{"formula": "olivine-type Mg2GeS4", "xc": "a hybrid's calculation of manganese's light (HSE06 ΔSCF on r2SCAN+U's structure, scaled to measurement)", "energy of Mn²⁺'s emission [eV]": 1.692}
{"formula": "SmGG garnet", "xc": "DFT-r2SCAN", "volume [Å³ per atom]": 12.0}
{"formula": "Ga12Si36C36PN11", "sg": "Cm", "xc": "DFT-r2SCAN", "formation energy [eV per atom]": -0.36}
{"formula": "Y6Pd2C", "sg": "No. 12", "xc": "DFT-HSE06", "remark": "the magnetic order is undecided", "magnetic moment [μB per atom]": 0.14}